Calculated properties

Calculations on Ti2WSi6 [C222] with r²SCAN yield a cell volume per atom of 13.7 A^3/atom.
With r²SCAN, we obtain for Ba6ThO8 [Fm-3m] a cell volume per atom of 22.1 A^3/atom.
With HSE06, we obtain for LiSm3SnS7 [P63] a cell volume per atom of 21.9 A^3/atom.
With r²SCAN, we obtain for BaGaAlO4 [P63] a cell volume per atom of 15.3 A^3/atom.
With r²SCAN, we obtain for GaVO4 (gallium vanadate) [P212121] a cell volume per atom of 16.9 A^3/atom.
With HSEsol, we obtain for NaCuSnGeTe3 [P63mc] a cell volume per atom of 27.0 A^3/atom.
With r2SCAN+rVV10, we obtain for Pr2O2S [P-3m1] a cell volume per atom of 19.1 A^3/atom.
With HSE06, we obtain for BaCaSn [Pnma] a cell volume per atom of 38.3 A^3/atom.
Calculations on TiBeSi [P63/mmc] with r²SCAN yield a cell volume per atom of 12.6 A^3/atom.
With r²SCAN, we obtain for CsGeBi [Pnma] a cell volume per atom of 44.0 A^3/atom.
Calculations on Be2SiS4 [P21] with r2SCAN+rVV10 yield a cell volume per atom of 17.0 A^3/atom.
Calculations on ZnMo2O4 [Fd-3m] with r2SCAN+U yield a cell volume per atom of 12.0 A^3/atom.
With r²SCAN, we obtain for Ti6Ta2CN7 [R-3m] a cell volume per atom of 9.9 A^3/atom.
With r²SCAN, we obtain for Pt2Au2Be [P63/mmc] a cell volume per atom of 14.9 A^3/atom.
With r²SCAN, we obtain for Hf3ZrO8 [I-42m] a cell volume per atom of 11.2 A^3/atom.
With r²SCAN, we obtain for Mo2C [Pbcn] a cell volume per atom of 12.4 A^3/atom.
With r2SCAN+rVV10, we obtain for Cs4Pd [I4/mmm] a cell volume per atom of 81.4 A^3/atom.
With r²SCAN, we obtain for Hf2Ni2Sn [P42/mnm] a cell volume per atom of 16.6 A^3/atom.
With vdW-DF-cx, we obtain for PdAu3S8 [P2/m] a cell volume per atom of 19.3 A^3/atom.
With r2SCANh, we obtain for NaBiTi2O2F8 [C2] a cell volume per atom of 14.2 A^3/atom.
Calculations on HfB12 [Fm-3m] with r²SCAN yield a cell volume per atom of 7.7 A^3/atom.
With r²SCAN, we obtain for α-manganese sulfide [Fm-3m] a cell volume per atom of 17.2 A^3/atom. In the lab, MnS (Fm-3m) shows a volume of 17.82 Å³/atom (diffraction).
Calculations on BS (boron monosulfide) [P2/m] with optB86b-vdW yield a cell volume per atom of 14.3 A^3/atom.
Calculations on NaTi2SbO6 [R3] with r²SCAN yield a cell volume per atom of 11.8 A^3/atom.
With GGA-PBEsol, we obtain for TaW3 [P4/mmm] a cell volume per atom of 16.1 A^3/atom.
With r²SCAN, we obtain for ZnMoO4 (zinc molybdate) [C2/m] a cell volume per atom of 12.6 A^3/atom. As measured, ZnMoO4 (P-1) has a volume of 14.27 Å³/atom (diffraction).
With r2SCAN+rVV10, we obtain for Ta3Ir4In2Sb3 [P-43m] a cell volume per atom of 20.0 A^3/atom.
With r²SCAN, we obtain for K2HgSn [Cmcm] a cell volume per atom of 37.6 A^3/atom.
With r²SCAN, we obtain for cubic scandium trihydride a cell volume per atom of 6.7 A^3/atom.
Calculations on GeSe (germanium selenide) [R-3m] with r2SCAN+rVV10 yield a cell volume per atom of 24.7 A^3/atom. Experiment gives GeSe (Pnma) a volume of 22.91 Å³/atom (diffraction).
With r²SCAN, we obtain for Y2Si2O7 (yttrium disilicate) [Fd-3m] a cell volume per atom of 10.1 A^3/atom. In the lab, Y2Si2O7 (C2/m) shows a volume of 12.91 Å³/atom (100 K, diffraction).
Calculations on Na2ZnTiO4 [C2] (treated as non-magnetic) with r2SCAN+U yield a cell volume per atom of 10.6 A^3/atom.